rVV10 predicts that trigonal ScGeTe3 (space group P-31m) has a formation energy of -0.63 eV/atom.

WC gives orthorhombic GeSn (space group Pmma) a density of states within about 0.2 eV of the Fermi level of 0.094 states/eV per atom.

PET-OMAD-S (machine-learned potential) gives trigonal V2Ta2CN (space group P3m1) a volume of 11.9 Å³/atom.

MS0 gives monoclinic RbCsAs2F8 (space group C2) a volume of 20.2 Å³/atom.

rVV10 gives triclinic NbS2IBr (space group P-1) a formation energy of -1.00 eV/atom.

HSE06 gives orthorhombic Ga5P3Se3 (space group Pmm2) a calculated band gap of 1.58 eV.

TM gives orthorhombic PbTi8Ge3 (space group Imm2) a calculated band gap of 0.00 eV.

r²SCAN+SOC gives monoclinic Pt2Sr2Si3Ge3 (space group C2) a density of states within about 0.4 eV of the Fermi level of 0.289 states/eV per atom.

HSE06 gives orthorhombic nickel disilicide (NiSi2) (space group Pnnm) a formation energy of -0.22 eV/atom. Experimentally, NiSi2 (Fm-3m) has a formation enthalpy of -85.8 kJ/mol.

rVV10 gives monoclinic PS (space group C2/c) (under 3 GPa pressure) a volume of 20.6 Å³/atom. Measurements on PS (C2/c) at ambient pressure find a volume of 23.57 Å³/atom (diffraction).

SCAN+rVV10 gives rhombohedral Li3Cs3Sb2 (space group R-3m) a formation energy of -0.58 eV/atom.

SevenNet-0 (machine-learned potential) predicts that AgYScAl (space group F-43m) has a bulk modulus of 65 GPa.

PET-OMAD-S (machine-learned potential) gives orthorhombic Ga2BP3 (space group Cmc21) (under uniaxial strain of +1.5% in the [010] direction, other dimensions fixed) an energy relative to the unstrained cell of 2.316 meV/atom and a uniaxial stress, positive in tension of 2.907 GPa.

N12 predicts that InPO4 (space group C2221) (remark: doubtful: it relaxed to a cell whose proportions differ from the given one's by over 8%) has a formation energy of -2.03 eV/atom.

r2SCAN gives rhombohedral TlK2PBr6 (space group R-3) a lowest optical phonon at the zone centre (negative if imaginary) of 22.79 cm⁻¹, a mean electronic relative permittivity of 4.563 and a long-wavelength refractive index (mean over directions) of 2.136.

r2SCAN predicts that Pt2SeS (space group Fmmm) has a mean distance from Se to its 4 nearest neighbours of 2.409 Å.

RPA@r²SCAN predicts that NaN3 (space group R-3m) (started as R3m) has an energy relative to the R-3m structure of 0.72 meV/atom.

vdW-DF-cx gives trigonal Hf2N2S (space group P-3m1) (+2.25% uniaxial strain parallel to [0001]) an energy relative to the unstrained cell of 4.938 meV/atom and a uniaxial stress, positive in tension of 5.068 GPa.

r2SCAN predicts that ReNiPdSe6 (space group P312) has a density of states within about 0.2 eV of the Fermi level of 0.782 states/eV per atom.

LDA gives tetragonal Cu2VTiGe4 (space group P4mm) a density of states within about 0.2 eV of the Fermi level of 0.312 states/eV per atom.

PBEsol gives monoclinic CaSrS4 (space group P2/c) (remark: without LO-TO splitting) a highest zone-center phonon of 445 cm-1.

rSCAN predicts that IrB (space group P63/mmc) has a volume of 10.5 Å³/atom.

PBEsol+U+SOC predicts that rhombohedral BiGaMg2O6 (space group R3) has a calculated band gap of 1.43 eV.

EAM (force field) predicts that MgAg2Al2 (space group C2/m) (remark: doubtful: it relaxed to a cell whose proportions differ from the given one's by over 8%) has a lowest optical phonon at the zone centre (negative if imaginary) of 24.26 cm⁻¹.